Computed values

Crystal & Space group & System & observed & Method & Remark & Result \\
\hline
wurtzite cadmium sulphide & - & - & band gap = 2.45 eV (wurtzite, direct) & HISS & - & calculated lowest direct bandgap 2.701 eV \\
monoclinic MgCu2SnSe3Te & Cm & - & - & r2SCAN & doubtful: the gap is so narrow that the bands may be inverted & hole eff. mass (directional harmonic avg.) 0.178 m_e \\
cubic CaMgIn2 & Fm-3m & - & - & SevenNet-0 (machine-learned potential) & - & ΔEf -0.3 eV per atom \\
rhombohedral Ga3AlP3Sb & R3m & - & - & PBEsol & - & lowest zone-center optical phonon frequency (negative if imaginary) 44.84 cm-1 \\
trigonal Zr2PtS6 & P-3m1 & +3% strain along [1-100], no Poisson relaxation & - & MN15 & - & calculated lowest direct bandgap 3.537 eV \\
rhombohedral palladium silicide & R-3m & - & Pd2Si (P-62m): volume = 13.94 Å³/atom (diffraction) & rSCAN & - & cell volume per atom 15 A^3/atom \\
orthorhombic B5N3PAs & Imm2 & +4.5% (100) biaxial strain & - & r2SCAN & - & lowest zone-center optical phonon frequency (negative if imaginary) 123.6 cm-1 \\
orthorhombic InAlPSb & Pmc21 & - & - & PBEsol & - & hole eff. mass (directional harmonic avg.) 0.254 m_e; Hill shear modulus 29.30 GPa; modulus of elasticity (Hill average) 75.55 GPa; VRH Poisson's ratio 0.289; HV (empirical estimate) 4.424 GPa \\
tetragonal MoRu2Si & P4/mmm & - & - & AM05 & - & cell volume per atom 13 A^3/atom \\
rhombohedral CaHOF & R3m & -0.8% (0001) biaxial strain & - & WC & - & E(ε) − E(0) 0.742 meV atom⁻¹; average in-plane normal stress (+ tensile, − compressive) -1.050 GPa \\
tetragonal SrLaCo2N2 & P-4m2 & - & - & HSE06 & doubtful: a missing or small moment may come from starting with too little spin, or none & D(E) averaged from about 0.2 eV below to about 0.2 eV above EF 0.311 states/eV per atom; Hill shear modulus 54.36 GPa; modulus of elasticity (Hill average) 142.7 GPa; elastic modulus C11 309.4 GPa; elastic modulus C12 44.67 GPa; elastic modulus C13 65.30 GPa \\
orthorhombic Zr2Co2Ag & Immm & -1.5% (001) biaxial strain & - & PET-OMat-S (machine-learned potential) & - & lowest zone-center optical phonon frequency (negative if imaginary) 104.6 cm-1 \\
orthorhombic ScNiC2 & Amm2 & - & - & PBEsol & - & D(E) averaged from about 0.2 eV below to about 0.2 eV above EF 0.360 states/eV per atom; average band velocity magnitude at EF 3.036 10⁵ m/s; Hill shear modulus 105.2 GPa; modulus of elasticity (Hill average) 265.7 GPa; VRH Poisson's ratio 0.262; speed of sound (longitudinal, polycrystalline) 7.992 km s⁻¹ \\
tetragonal Cu3PtGa4 & P4/mmm & - & - & PBEsol & doubtful & D(E) averaged from about 0.2 eV below to about 0.2 eV above EF 0.334 states/eV per atom \\
orthorhombic Na4Au2PSb & Amm2 & - & - & LDA & doubtful: the gap is so narrow that the bands may be crossed or inverted & calculated lowest direct bandgap 0.186 eV \\
tetragonal Pb3SnTe4 & P4/mmm & - & - & r2SCAN & - & cell parameter a 4.595 Å; lattice constant c 12.99 Å; mass per unit volume 7.569 g/cm3; mean distance to the closest neighbouring atom 3.227 Å \\
hP12-tungsten diboride & P63/mmc & - & - & SevenNet-l3i5 (machine-learned potential) & without LO-TO splitting & maximum zone-center phonon frequency (no LO-TO splitting) 743 cm-1 \\
tetragonal SnTe3 & P4/mmm & - & - & MS-PBEl & - & ΔEf -0.1 eV per atom \\
orthorhombic Sc2ZrIn & Pmm2 & - & - & r²SCAN+SOC & - & D(E) averaged from about 0.2 eV below to about 0.2 eV above EF 0.744 states/eV per atom; average band velocity magnitude at EF 2.645 10⁵ m/s \\
trigonal SnPtS4 & P-3m1 & - & - & r²SCAN+D3(BJ) & - & cell parameter a 3.598 Å; lattice constant c 11.15 Å; mass per unit volume 5.875 g/cm3; mean distance to the closest neighbouring atom 2.475 Å; shortest Sn–neighbor distance in the first coordination shell 2.552 Å; longest Sn bond length in the first coordination shell 2.552 Å \\
MnP-type platinum silicide & - & uniaxially strained by -1% along [001] & unstrained PtSi (Pnma): volume = 14.79 Å³/atom (diffraction) & r²SCAN+SOC & - & cell volume per atom 15 A^3/atom \\
tetragonal Ag3Pd & I4/mmm & - & - & PBEsol & - & lowest zone-center optical phonon frequency (negative if imaginary) 127.4 cm-1 \\
monoclinic Cu2In & C2/c & - & - & r2SCAN & - & mean separation ⟨d⟩ between copper and its 12 closest neighbors 2.755 Å \\
monoclinic AlScN2 & C2/m & +3% (100) biaxial strain & - & PBEsol & - & cell volume per atom 10 A^3/atom \\
tetragonal Ag2HgGeS4 & I-4 & - & - & optB88-vdW & - & cell volume per atom 24 A^3/atom \\
Ag5Cu3 & P4/mmm & - & - & LDA & - & D(E) averaged from about 0.2 eV below to about 0.2 eV above EF 0.275 states/eV per atom \\
In3Ga2As5 & Imm2 & - & - & PET-OMAD-S (machine-learned potential) & - & ΔEf -0.2 eV per atom \\
tetragonal AgMn2InTe4 & I-42m & -0.75% (001) biaxial strain & - & PBEsol+DMFT & - & largest lasting magnetic moment of any d shell in the paramagnetic regime 4.814 μ_B; largest instantaneous d-shell moment m_inst 4.834 μ_B \\
tetragonal Ba2Mg2As2O & I4/mmm & - & - & PBEsol & - & cell volume per atom 23 A^3/atom \\
trigonal HfRuI6 & P-31m & -1.5% (0001) biaxial strain & - & HISS & - & calculated lowest direct bandgap 3.265 eV \\
Rh2Co3Ni & C2/m & - & - & r2SCAN & - & shortest Rh–neighbor distance in the first coordination shell 2.529 Å; longest Rh bond length in the first coordination shell 2.677 Å \\
rhombohedral ZnCd4Se5 & R3m & - & - & PBEsol & - & calculated Eg 0.5 eV \\